crystal	symmetry	functional	mean atomic volume [A^3/atom]	expt.
rock-salt ScAs	Fm-3m	r2SCAN+rVV10	20.3	volume 20.39 Å³/atom (diffraction)
hexagonal CoGeHf6Sb	P-6	DFT-r2SCAN	19.6	-
tetragonal C4NTa5	I4/m	DFT-r2SCAN	11.0	-
tetragonal CdHf7Sn2Ti2	P4/mmm	DFT-r2SCAN	20.6	-
rhombohedral B8Hf2Ti3Zn	R-3m	DFT-PBEsol	10.1	-
tetragonal BeCa2N2	I4/mmm	DFT-r2SCAN	14.4	-
cubic O12Sr3Ta4	Im-3	DFT-r2SCAN	13.4	-
tetragonal BiCo2Sc5	P4/mmm	r2SCAN+rVV10	19.7	-
cubic AcCoSi	P2_13	DFT-r2SCAN	21.1	-
ScZrTiRu3	P4mm	DFT-r2SCAN	16.0	-
trigonal Al13O21Ti3	P-3	DFT-r2SCAN	8.9	-
orthorhombic strontium nickelate	Pnma	DFT-r2SCAN	12.0	-
Cu2GaAlS4	I-42m	DFT-PBEsol	18.1	-
hexagonal Mg3NdPt2	P6/mmm	DFT-r2SCAN	20.2	-
tetragonal PZr3	P4_2/n	DFT-r2SCAN	19.7	-
orthorhombic BiGaGe10O24	Cmm2	DFT-r2SCAN	9.7	-
cubic MoNTi3	Pm-3m	DFT-r2SCAN	14.0	-
Ti11MoRe2Os2B16	Pmm2	DFT-r2SCAN	10.1	-
hexagonal C9Rb	P6/mmm	DFT-r2SCAN	13.8	-
cubic Hf2NSc6	Fm-3m	DFT-PBEsol	20.5	-
tetragonal Co2Si2Y	I4/mmm	DFT-r2SCAN	14.4	-
Y3Co2Te2	P-3m1	r2SCAN+rVV10	24.2	-
trigonal CNV4	P-3m1	r2SCAN+rVV10	10.5	-
tetragonal CuNa3O12Ta4	P4_2/nmc	DFT-r2SCAN	11.4	-
monoclinic Ga2O7Ti2	C2/m	DFT-r2SCAN	11.8	-
zincblende magnesium sulphide	-	DFT-r2SCAN	22.7	MgS (Fm-3m): volume 17.61 Å³/atom (diffraction)
trigonal B4Hf2Hg3Ti	P-3m1	DFT-PBEsol	13.8	-
hexagonal AlC5Hf4Ta2	P6_3/mmc	DFT-r2SCAN	13.2	-
tetragonal N5Sn2Ti10	I4/mmm	DFT-r2SCAN	13.2	-
cubic Er2IrRu	Fm-3m	DFT-r2SCAN	18.9	-
Ca4Ge3Si	Pm	DFT-r2SCAN	24.4	-
Ti3WO	Pm-3m	DFT-r2SCAN	13.9	-